{"compound": "ZrNb2Mn", "space_group": "P4/mmm", "method": "vdW-DF2", "lowest optical-branch frequency at the BZ center (negative for an imaginary mode) [cm^-1]": 100.2}
{"compound": "Hg3ZnSe4", "space_group": "Amm2", "system": "+1.5% biaxial strain in the (100) plane, other dimensions held", "method": "SOGGA", "calculated band gap [eV]": 0.00}
{"compound": "B7N2P5", "space_group": "I-4m2", "method": "r²SCAN", "formation energy from the elements [eV atom⁻¹]": -0.35}
{"compound": "B2 caesium bromide", "method": "DD-r²SCANH", "calculated band gap [eV]": 7.12, "lab value": "band gap = 7.3 eV (CsCl type, mostly low-temperature values)"}
{"compound": "C18H10Cl2", "space_group": "P-1", "method": "r²SCAN+D3(BJ)", "remark": "without LO-TO splitting", "highest optical phonon frequency at Γ [cm^-1]": 3207}
{"compound": "K2CuAgHf2Te6", "space_group": "Amm2", "method": "SevenNet-0 (machine-learned potential)", "volume [Å³ per atom]": 30.8}
{"compound": "Sn3C6Si5", "space_group": "R3m", "method": "DFT-LDA", "mean density of states in a window of roughly ±0.4 eV centred on EF [states/eV per atom]": 0.168}
{"compound": "Mn2Ir5Rh5", "space_group": "Pmmm", "system": "under +3% shear between [010] and [100]", "method": "r²SCAN", "calculated band gap [eV]": 0.00}
{"compound": "Au2InSn", "space_group": "P4/mmm", "system": "at the lattice parameters of Au2AgSn", "method": "GGA-PBEsol", "avg. NN distance rNN [angstrom]": 2.874, "mean distance d_avg of the 10 nearest atoms from the In site [angstrom]": 2.911}
{"compound": "BaNaBiS3", "space_group": "P21/m", "system": "at the lattice parameters of BaAgBiS3", "method": "r²SCAN", "effective mass of electrons [m_e]": 0.34}
{"compound": "ordered NiGe0.5Si0.5", "space_group": "Pmc21", "system": "-0.8% strain applied along the [100] axis", "method": "optB88-vdW", "remark": "doubtful: the k-mesh, or the interpolation on it, may be too coarse", "mean density of states in a window of roughly ±0.2 eV centred on EF [states/eV per atom]": 0.301}
{"compound": "2H-YCuO2", "space_group": "P63/mmc", "system": "(10-10) biaxial strain, ε = +2.4%", "method": "LAK", "remark": "doubtful", "directionally averaged hole effective mass (harmonic mean) [m_e]": 2.389}
{"compound": "BaRuPF", "space_group": "P4/nmm", "system": "+2% uniaxial strain along [100]", "method": "r²SCAN", "volume [Å³ per atom]": 19.6}
{"compound": "4H-Ag", "space_group": "P63/mmc", "system": "+4.5% shear strain between [1-100] and [11-20]", "method": "PET-OMat-S (machine-learned potential)", "E_strained − E_unstrained [meV atom⁻¹]": 2.516, "shearing stress [GPa]": 0.957}
{"compound": "ZrW2MoSe3S5", "space_group": "Pm", "method": "r²SCAN+D3(BJ)", "cell parameter a [angstrom]": 5.753, "b [angstrom]": 3.294, "length of lattice vector c [angstrom]": 12.61, "mass density [g/cc]": 6.614, "avg. NN distance rNN [angstrom]": 2.455, "angle β between the conventional lattice vectors a and c [deg]": 90.05}
{"compound": "Pd2CdIn5", "space_group": "Amm2", "system": "at 2 gigapascals", "method": "MGGAC", "mean density of states in a window of roughly ±0.2 eV centred on EF [states/eV per atom]": 0.292}
{"compound": "Ru6CoAu", "space_group": "Pm-3", "method": "DFT-LDA", "remark": "doubtful: it includes the strain energy of another functional's geometry", "formation energy from the elements [eV atom⁻¹]": 0.60}
{"compound": "V2Ga", "space_group": "Cmcm", "method": "GGA-PBEsol", "mean density of states in a window of roughly ±0.2 eV centred on EF [states/eV per atom]": 0.765}
{"compound": "Ca2MnI6", "space_group": "P-31m", "method": "rev-vdW-DF2+SOC", "maximum local spin moment [Bohr magnetons]": 4.341, "maximum absolute local orbital moment [Bohr magnetons]": 0.027}
{"compound": "ordered Ta0.5Nb0.5VO3", "space_group": "R3", "method": "GGA-PBEsol", "mean density of states in a window of roughly ±0.2 eV centred on EF [states/eV per atom]": 0.438, "near-EF spin polarization [%]": -11.95, "maximum local spin moment [Bohr magnetons]": 1.693}
{"compound": "C7H8N4S", "space_group": "P21", "system": "at 1 gigapascals", "method": "evGW@r²SCAN", "calculated band gap [eV]": 5.33}
{"compound": "CaZnGa3", "space_group": "I-4m2", "method": "DFT-LDA", "formation energy from the elements [eV atom⁻¹]": -0.41}
{"compound": "monoclinic Cu2SiS3", "system": "at 10 gigapascals", "method": "r²SCAN0", "calculated band gap [eV]": 3.48, "lab value": "Cu2SiS3 (Cc) at ambient pressure: band gap = 2.56 eV (powder)"}
{"compound": "BaSrYVO6", "space_group": "I-4", "method": "GGA-PBEsol", "volume [Å³ per atom]": 13.4}
{"compound": "Mn3Cu", "space_group": "Pmmn", "system": "-1.5% strain applied along the [001] axis", "method": "MACE-MPA-0 (machine-learned potential)", "E_strained − E_unstrained [meV atom⁻¹]": 1.398, "axial stress under uniaxial loading (tensile positive) [GPa]": -2.361}
{"compound": "Ti5WMn4", "space_group": "P4/mmm", "system": "at 4 gigapascals", "method": "HSE", "volume [Å³ per atom]": 13.3}
{"compound": "FePbGe", "space_group": "Pbcm", "method": "rSCAN", "total magnetic moment per atom [Bohr magnetons per atom]": 0.82}
{"compound": "V4TiC5", "space_group": "R-3m", "method": "PET-OMat-S (machine-learned potential)", "lowest optical-branch frequency at the BZ center (negative for an imaginary mode) [cm^-1]": 137.6}
{"compound": "OsTlI6", "space_group": "R-3m", "method": "HLE17", "mean density of states in a window of roughly ±0.4 eV centred on EF [states/eV per atom]": 0.600, "maximum local spin moment [Bohr magnetons]": 1.012}
{"compound": "Na2BePbP2", "space_group": "P3m1", "method": "r²SCAN", "effective mass of electrons [m_e]": 0.43}
{"compound": "W3Pt2Ni", "space_group": "P4/mmm", "method": "MS-B86bl", "mean density of states in a window of roughly ±0.2 eV centred on EF [states/eV per atom]": 0.669}
{"compound": "MnAg2", "space_group": "C2/m", "method": "r²SCAN", "formation energy from the elements [eV atom⁻¹]": 0.04}